DFT results

crystal & symmetry & system & experiment & functional & remark & calculated E$_{gap}$ [eV] \\
\hline
trirutile Bi$_2$MgO$_6$ & - & under biaxial strain of +1% in the (001) plane, other dimensions fixed & unstrained Bi2MgO6 (P42/mnm): optical gap = 1.61 eV (diffuse reflectance) & HSE06 & - & 1.11 \\
Bi2TeS & R3m & - & - & OFR2 & - & 0.00 \\
In$_2$BaTeSe$_3$ & C2 & biaxially strained by -2% in the (100) plane & - & HISS+SOC & - & 2.54 \\
AuK$_2$Br$_4$ & P4/mmm & - & - & optB88-vdW & doubtful: a missing or small moment may come from starting with too little spin, or none & 0.00 \\
B-Ta$_2$O$_5$ & C2/c & biaxially strained by -1% in the (001) plane & Ta2O5 (phase not stated): band gap = 4.0 eV (n-type) & HISS & - & 5.57 \\
InLiNa$_2$Cl$_6$ & R3 & - & - & RS-DDH & - & 7.20 \\
AgAlO2 & I-42d & - & AgAlO2 (Pna21): band gap = 2.95 eV (powder) & SCAN+rVV10 & - & 1.04 \\
NiMo & Pmma & shear strain of +2.25% between the [001] and [100] directions & - & HSE06 & - & 0.00 \\